{"formula": "CoCuAl2", "sg": "P4mm", "xc": "GGA-PBEsol", "net moment [μB/atom]": 0.2}
{"formula": "VGaS2Se2", "sg": "P-4m2", "case": "-3% isotropic strain within the (001) plane", "xc": "PBE+D3(BJ)", "net moment [μB/atom]": 0.2}
{"formula": "NbFeBa2O6", "sg": "P4/mmm", "case": "+2.4% [100]/[001] shear strain", "xc": "GGA-PBE", "net moment [μB/atom]": 0.4}
{"formula": "ZnNiMn2", "sg": "P4/mmm", "case": "uniaxial strain ∥ [100]: +2%", "xc": "GGA-PBEsol", "net moment [μB/atom]": 1.9}
{"formula": "GaAgCo", "sg": "P3m1", "case": "ferromagnetic (10-10) planes stacked antiferromagnetically", "xc": "GGA-PBE", "net moment [μB/atom]": 0.0}
{"formula": "RuCo3GeSi3", "sg": "R3", "xc": "PW91", "net moment [μB/atom]": 0.1}
{"formula": "ordered Nb0.5Ta0.5Co", "sg": "P4/mmm", "xc": "r2SCAN+rVV10", "net moment [μB/atom]": 0.9}
{"formula": "MoCuBa2Se6", "sg": "I4/m", "xc": "r2SCAN+rVV10", "net moment [μB/atom]": 0.2}
{"formula": "Ni3MnO4", "sg": "P2/m", "case": "-1% isotropic strain within the (001) plane", "xc": "GGA-PBEsol", "net moment [μB/atom]": 0.0}
{"formula": "L12 PdNi3", "xc": "WC", "net moment [μB/atom]": 0.6, "experiment": "Ni0.75Pd0.25 (alloy, Fm-3m): saturation moment per atom = 0.59 μB"}
{"formula": "AlCo", "sg": "P63/mmc", "xc": "MS2", "net moment [μB/atom]": 0.4}
{"formula": "tetrataenite (NiFe)", "case": "+1% isotropic strain within the (001) plane", "xc": "AM05", "net moment [μB/atom]": 1.6, "experiment": "unstrained Fe0.5Ni0.5 (alloy, Fm-3m): saturation moment per atom = 1.56 μB (single crystal, 300 K, disordered, volume magnetization)"}
{"formula": "FeRuP6O18", "sg": "P-1", "xc": "PBE+U", "net moment [μB/atom]": 0.2}
{"formula": "MnPS3", "sg": "C2/m", "case": "uniaxial strain ∥ [010]: +1.5%", "xc": "r2SCAN+rVV10", "net moment [μB/atom]": 0.0}
{"formula": "Mn4BiB3O10", "sg": "Cm", "xc": "PBE+U", "net moment [μB/atom]": 0.0}
{"formula": "Fe2BiScO6", "sg": "C2/m", "xc": "r²SCAN", "net moment [μB/atom]": 0.6}
{"formula": "cubic CaVO3", "sg": "Pm-3m", "xc": "GGA-PBEsol", "net moment [μB/atom]": 0.1}
{"formula": "Pd2Pt3Fe", "sg": "Pmmm", "xc": "WC", "net moment [μB/atom]": 0.6}
{"formula": "Cr3VC4", "sg": "Pmmm", "xc": "HSE", "net moment [μB/atom]": 0.8}
{"formula": "Ni6FeCo", "sg": "Cmmm", "xc": "GGA-PBEsol", "net moment [μB/atom]": 1.1}
{"formula": "FeLiO2", "sg": "R3m", "xc": "GGA-PBE", "remark": "not the ground state; doubtful", "net moment [μB/atom]": 1.2}
{"formula": "MnAg2F5", "sg": "C2/c", "xc": "PBE+U", "net moment [μB/atom]": 0.0}
{"formula": "Re2VKO8", "sg": "P-3m1", "xc": "r²SCAN", "net moment [μB/atom]": 0.3}
{"formula": "CrLi2Se2", "sg": "P-4m2", "xc": "LDA", "net moment [μB/atom]": 0.8}